DFT results

When FeMgLi₂Si₅O₁₃ (P1̄, no. 2) is calculated with DFT-HSE06, the calculated energy band gap is 3.97 eV.
We ran DFT-HSE06 on Ti₁₆Hf₇RhO₄₈ (P1, no. 1) and found that its calculated energy band gap is 2.05 eV.
We ran DFT-r2SCAN on Ga₂Ti₆N (P4/mmm, no. 123) and found that its calculated energy band gap is 0.00 eV.
We ran GW (G₀W₀@r2SCAN) on Be₁₆TiGe₇Si₈P₃₂ (I4̄, no. 82) (start: r²SCAN) and found that its calculated energy band gap is 1.92 eV.
When ZnBa₂O₃ (C2/c, no. 15) is calculated with DFT-PBEsol, the calculated energy band gap is 2.90 eV.
We ran DFT-HSE06 on In₄CdP₄Se (R3m, no. 160) and found that its calculated energy band gap is 1.19 eV.
When Nb₂Mg₄O₉ (P3̄c1, no. 165) is calculated with DFT-HSE06, the calculated energy band gap is 5.27 eV.
We ran HSE06 with spin-orbit coupling on SnIn₅Sb₃Te (P1, no. 1) and found that its calculated energy band gap is 0.09 eV.
We ran DD-r2SCANH with spin-orbit coupling on scheelite-type sodium pertechnetate (I4₁/a, no. 88) and found that its calculated energy band gap is 5.62 eV.
When SnGa₄Sb₂Te (I4̄2m, no. 121) is calculated with G0W0 with spin-orbit coupling, the calculated energy band gap is 0.41 eV.
When V2Cu (P21/m) is calculated with DFT-r2SCAN, the calculated energy band gap is 0.00 eV.
We ran r2SCANh on TiAl35As18P18 (Pm) and found that its calculated energy band gap is 1.41 eV.
When LaZr2N2 (Immm) is calculated with DFT-r2SCAN, the calculated energy band gap is 0.00 eV.
When RhHf7(P2O7)8 (P1) is calculated with DFT-HSE06, the calculated energy band gap is 1.80 eV.
When Sr8ZrTi7O24 (I4mm) is calculated with DFT-HSE06, the calculated energy band gap is 3.42 eV.
When As₂O₂Te (I4/mmm, no. 139) is calculated with DFT-HSE06, the calculated energy band gap is 0.00 eV.
When KAuO (I4/mmm) is calculated with DFT-HSE06, the calculated energy band gap is 2.77 eV.
We ran r2SCAN+rVV10 on Th₄AuSe₃ (I4/mmm, no. 139) and found that its calculated energy band gap is 0.00 eV.
We ran DFT-HSE06 on Zn₂SrN₂ (P3̄m1, no. 164) and found that its calculated energy band gap is 1.65 eV. Experiment gives Zn2SrN2 (P-3m1) a band gap of 1.6 eV (powder).
We ran r2SCANh on Ca₃GeN₃ (R3̄, no. 148) and found that its calculated energy band gap is 1.26 eV.
We ran HSEsol on Zn₈HfSi₇Sb₁₆ (I4̄, no. 82) and found that its calculated energy band gap is 0.97 eV.
When V₄₇ZrN₂₄ (Cm, no. 8) is calculated with DFT-r2SCAN, the calculated energy band gap is 0.00 eV.
When Ga₅CuSc (P4/mmm, no. 123) is calculated with DFT-r2SCAN, the calculated energy band gap is 0.00 eV.
We ran DFT-HSE06 on WCu₈Ag₄P₃S₁₆ (Cm, no. 8) and found that its calculated energy band gap is 0.81 eV.
We ran r2SCANh on Mg₃₂GeSi₁₅ (Im3̄m, no. 229) and found that its calculated energy band gap is 0.75 eV.
When NiHf7O16 (P1) (no spin) is calculated with r2SCAN0, the calculated energy band gap is 3.62 eV.
We ran DD-r2SCANH with spin-orbit coupling on Ta₂Ba₂O₇ (Cmcm, no. 63) and found that its calculated energy band gap is 5.22 eV.
We ran an optimally tuned hybrid with spin-orbit coupling on Ga₂MgSiAs₄ (I4̄2m, no. 121) and found that its calculated energy band gap is 1.63 eV.
When V₂ScO₆ (C2/m, no. 12) is calculated with r2SCAN+U, the calculated energy band gap is 0.91 eV.
We ran DFT-HSE06 on CdNa₂Te₂ (Ibam, no. 72) and found that its calculated energy band gap is 2.23 eV.
When Be₂MgSe₃ (Cmc2₁, no. 36) is calculated with DFT-HSE06, the calculated energy band gap is 4.37 eV.
We ran DFT-HSE06 on cesium silver bismuth chloride double perovskite (Fm3̄m, no. 225) and found that its calculated energy band gap is 2.75 eV. Experimentally, it has a band gap of 2.77 eV (cubic double perovskite, powder, optical absorption).